lonsdaleite-type Sn, (0001) facet, H-passivated thin film, t = 7.6 Å | revPBE+D3(BJ) | conduction band minimum below the vacuum level: 4.1 eV
AuMg3 [#194], (0001) facet, d_slab = 17.1 Å | GGA-PBEsol (remark: doubtful: it includes the strain energy of another functional's geometry) | surface energy per unit area: 1.0 J/m2
beta-InSe, two-dimensional structure, 2L | PBE+D3(BJ) | mean nearest-neighbour distance: 2.662 angstrom | distance between the outermost atomic planes: 13.77 angstrom | average interlayer distance d: 8.391 angstrom
Sc2InN3 [#71], (010) facet, d_slab = 6.8 Å | GGA-PBEsol | calculated bandgap: 1.1 eV
TiS2 [P-3m1], sheet, 1 layer | DFT-LDA | calculated bandgap: 0.0 eV [observed: TiS2 (P-3m1): band gap 1.0 eV (film, 1 layer, ARPES)]
TlAgSe2 [#160], (11-20) facet, d_slab = 4.3 Å | GGA-PBEsol | surface energy per unit area: 0.2 J/m2
Cd2NF [#166] | DFT-LDA | average DOS within approximately ±0.2 eV of the Fermi level: 0.166 states/eV per atom | average Fermi velocity: 2.473 10⁵ m/s
SiP, As_{P} (site 3 of 3) in a sheet, substitution level 1/18 | GGA-PBE | calculated widest DOS gap near the Fermi level E_F: 1.852 eV | calculated ε(lowest unoccupied) − ε(highest occupied): 1.852 eV
IrPtSi2 [P21/m] | PET-OMAD-S (machine-learned potential) | enthalpy of formation: -0.8 eV per atom
YLaC2I2 [#8] | WC | average DOS within approximately ±0.2 eV of the Fermi level: 0.292 states/eV per atom
ordered Mg0.5Zn0.5O [#156], (11-20) facet, d_slab = 9.9 Å | PET-MAD-S 1.6 (machine-learned potential) | surface energy per unit area: 1.3 J/m2
SrF2, (110)-oriented film, roughly 8 Å in thickness, outermost Sr sites occupied by Ca | GGA-PBE | conduction band minimum below the vacuum level: 1.2 eV
W3ZrHf2N6 [#143] | rSCAN (remark: doubtful: it includes the strain energy of another functional's geometry) | HfWN2–ZrWN2 mixing energy (P-6 endmembers as reference): 2.676 meV atom⁻¹
ZrGeSi4N8 [#6] | GGA-PBE (remark: doubtful: it includes the strain energy of another functional's geometry) | GeSi2N4–ZrSi2N4 mixing energy (P21/m endmembers as reference): 34.44 meV atom⁻¹
WTaSi4 [#12] | GGA-PBEsol | average DOS within approximately ±0.4 eV of the Fermi level: 0.247 states/eV per atom
GeSb2Se2Te2 [R3m], neutral Sb interstitial, 28-atom cell | rVV10 | largest displacement of a host atom: 1.010 angstrom